{"compound": "HfTaC", "space_group": "R-3m", "method": "r2SCAN", "calculated band gap [eV]": 0.0}
{"compound": "SiO2(101) [P4_12_12] on a trigonal GeO2(10-10) substrate, lattice match 2", "method": "r²SCAN+rVV10 with HSE06 band edges", "valence offset (film less substrate) [eV]": 0.152, "conduction offset (film less substrate) [eV]": 2.28}
{"compound": "trigonal Te(10-10) covered by tetragonal CrO2(100)", "method": "r²SCAN+rVV10", "shortest distance across [Å]": 2.86, "interface dipole [eV]": 1.49}
{"compound": "rhombohedral CsGeI3(11-20) covered by orthorhombic In4Se3(010)", "method": "r²SCAN+rVV10", "work of separation [J/m²]": 0.151, "shortest distance across [Å]": 3.39, "interface dipole [eV]": 0.267}
{"compound": "a-Si0.6Ge0.4O2/GaN insulator-semiconductor interface", "method": "r2SCAN", "remark": "a learned potential made the glass", "insulator density [g/cm³]": 2.78, "insulator's optical permittivity": 2.26}
{"compound": "Ti3InB4", "space_group": "P-6m2", "method": "r2SCAN", "formation energy [eV/atom]": -0.9}
{"compound": "orthorhombic Ca3SiO(110) on a rhombohedral KHoS2(0001) substrate", "method": "r²SCAN+rVV10 with HSE06 band edges", "remark": "4f levels left out", "valence offset (film less substrate) [eV]": 2.84, "conduction offset (film less substrate) [eV]": 0.209}
{"compound": "monoclinic HfO2(11-1) covered by body-centered tetragonal In(001)", "method": "r²SCAN+rVV10", "shortest distance across [Å]": 2.18, "interface dipole [eV]": 0.0134}
{"compound": "Fm-3m PbS(100) on Fm-3m HfO2(111)", "method": "r²SCAN+rVV10", "work of separation [J/m²]": 0.532, "shortest distance across [Å]": 2.56, "interface dipole [eV]": -0.757}
{"compound": "Al-terminated Ta2AlC(0001) (211 MAX type) with a W(110) overlayer", "method": "r²SCAN+rVV10", "work of separation [J/m²]": 4.40, "work of adhesion (at most twice the metal's surface energy) [J/m²]": 4.40, "contact angle [degrees]": 82.9, "spacing [Å]": 2.24}
{"compound": "cubic Ar(100) covered by cubic NaF(100)", "method": "r²SCAN+rVV10", "work of separation [J/m²]": 0.0854, "shortest distance across [Å]": 3.38, "interface dipole [eV]": 0.0967}
{"compound": "rhombohedral CuAlO2(01-12) covered by hexagonal WC(10-10)", "method": "r²SCAN+rVV10", "remark": "this method failed a lab check: work of separation", "work of separation [J/m²]": 1.86}
{"compound": "DyB2C", "space_group": "P4_2/mbc", "method": "r2SCAN", "bulk modulus [GPa]": 189}
{"compound": "cubic SrS(100) covered by cubic LaPd3(100)", "method": "r²SCAN+rVV10", "shortest distance across [Å]": 2.96, "interface dipole [eV]": 0.488}
{"compound": "Zr2Co", "space_group": "I4/mcm", "method": "r2SCAN", "formation energy [eV/atom]": -0.2, "lab value": "formation enthalpy = -79.3 kJ/mol, or -0.274 eV per atom (by direct synthesis calorimetry)"}
{"compound": "Hf6AgAu", "space_group": "P4/mmm", "method": "r2SCAN", "formation energy [eV/atom]": -0.2}
{"compound": "cubic Rb2SnCl6(111) on a cubic Cs2SnCl6(111) substrate", "method": "r²SCAN+rVV10 with HSE06 band edges", "valence offset (film less substrate) [eV]": 0.127, "conduction offset (film less substrate) [eV]": -0.0173}
{"compound": "Fm-3m VN(100) on Fm-3m CaO(100)", "method": "r²SCAN+rVV10", "shortest distance across [Å]": 2.31, "interface dipole [eV]": 1.70}
{"compound": "cubic RbI(110) on an orthorhombic CsS(101) substrate", "method": "r²SCAN+rVV10 with HSE06 band edges", "valence offset (film less substrate) [eV]": -1.93, "conduction offset (film less substrate) [eV]": -0.0321}
{"compound": "cubic Si(110) on a wurtzite-derived Zn2PN3(100) substrate", "method": "r²SCAN+rVV10 with HSE06 band edges", "valence offset (film less substrate) [eV]": 2.02, "conduction offset (film less substrate) [eV]": -1.07}
{"compound": "hexagonal AlN(11-20) covered by orthorhombic InGaN2(010) [wurtzite (10-10)]", "method": "r²SCAN+rVV10", "work of separation [J/m²]": 2.07, "shortest distance across [Å]": 1.56, "interface dipole [eV]": 0.507}
{"compound": "orthorhombic PbO(100) covered by hexagonal Ti(0001)", "method": "r²SCAN+rVV10", "remark": "this method failed a lab check: work of separation", "work of separation [J/m²]": 1.30}
{"compound": "LaCoSi", "space_group": "P4/nmm", "method": "r2SCAN", "density [g/cm³]": 6.19, "energy above competing phases [meV/atom]": -69, "cohesive energy [eV/atom]": 5.08, "states at Fermi level [per eV per atom]": 0.30}
{"compound": "rhombohedral KTbS2(10-14) covered by orthorhombic BaGeO3(001)", "method": "r²SCAN+rVV10", "work of separation [J/m²]": 0.601, "shortest distance across [Å]": 2.24, "interface dipole [eV]": -0.929}